DFT results

- corundum-type Mg4O9Ta2 (P-3c1): derived from the RPA on the volume (on r2SCAN's orbitals) RPA mass density 6.21 g/cc
- CrRh5 (Cmmm): r2SCAN meta-GGA volume 14 Å³/atom
- Mn(C4H4N8)(OH)2·4H2O (P-1): r2SCAN+rVV10 crystallographic density Dx 1.90 g/cc, cohesive energy per atom 4.25 eV/atom
- BCoFe (111) (Fmmm): r2SCAN meta-GGA work function Φ 4.4 eV
- B2RuV2 (041) (Cmmm): r2SCAN meta-GGA work function Φ 4.8 eV
- GeSi7 (P-43m): r2SCAN, under hydrostatic pressure B (hydrostatic compression) 94 GPa
- A15 IrMo3: r2SCAN+DMFT at 600 K with a fixed double counting, paramagnetic band gap of the paramagnetic state from DMFT 0.0 eV, mass enhancement m*/m from DFT+DMFT 1.10, γ_DMFT per f.u. 11.4 mJ/(mol K²), equal-time local moment from DMFT 1.754 μ_B, long-lived local magnetic moment (DMFT) 0.11 μ_B; vs measured: band gap = 0 eV (a metal, no gap)
- AuGdTe2 (P3m1): HSE06 hybrid DFT calculated bandgap 1.0 eV
- ordered Sr0.25Ca0.75O (310) (Pm-3m): r2SCAN meta-GGA surface formation energy 1.0 J/m^2
- rhombohedral Sb2Te3 (R-3m): r2SCAN+rVV10 crystallographic density Dx 6.33 g/cc, decomposition energy (negative if stable) -36 meV per atom, cohesive energy per atom 2.75 eV/atom; vs measured: density = 6.5 g/cm³ (rhombohedral), cohesive energy = 2.53 eV per atom (heats of formation)
- Ag2HgS2SnTe2 (C2): r2SCAN+rVV10 bulk modulus K 43 GPa
- Mg4VO5 (I4/m): r2SCAN+U largest atomic magnetic moment 2.20 μ_B, net magnetization 0.00 T, ferromagnetic stabilization energy relative to the lowest competing magnetic order -41 meV per magnetic atom
- ordered Hf0.875Zr0.125O2 (P-1): r2SCAN meta-GGA bulk modulus K 204 GPa
- GaO (Imm2), (110) surface: r2SCAN meta-GGA surface formation energy 1.1 J/m^2
- Fe3NiP2 (Pmc21): r2SCAN meta-GGA (remark: the magnetic order is undecided) largest atomic magnetic moment 2.47 μ_B, net magnetization 0.73 T, magnitude of the spin polarization at the Fermi level 60 %, ferromagnetic stabilization energy relative to the lowest competing magnetic order 2 meV per magnetic atom
- AgF3Li (Cmmm): r2SCAN meta-GGA largest atomic magnetic moment 0.57 μ_B, net magnetization 0.00 T
- CuLuSb2 (P4/nmm): rev-vdW-DF2 heat of formation -0.5 eV/atom
- AlCo3Fe2 (Cmmm): r2SCAN meta-GGA crystallographic density Dx 7.64 g/cc, decomposition energy (negative if stable) 15 meV per atom, cohesive energy per atom 4.84 eV/atom, density of states at the Fermi level 0.17 per eV per atom
- BBaLiO3 (P21/c): diffusion Monte Carlo on cohesion (with LDA's fixed nodes) DMC cohesive energy 5.82 eV/atom
- KLaO2 (R-3m): HSE06 hybrid DFT volume 19 Å³/atom; vs measured: volume = 18.49 Å³/atom (diffraction)
- NaCl-type LaS: r2SCAN meta-GGA crystallographic density Dx 5.54 g/cc, decomposition energy (negative if stable) -130 meV per atom, density of states at the Fermi level 0.58 per eV per atom; vs measured: density = 5.61 g/cm³ (cubic, 298 K)
- Ga2LaPd2 (001) (P4/nmm): r2SCAN meta-GGA surface formation energy 1.3 J/m^2
- F6Na2Sn (P42/mnm): r2SCAN meta-GGA bulk modulus K 41 GPa
- Co3Si (P63/mmc): revTPSS bulk modulus K 285 GPa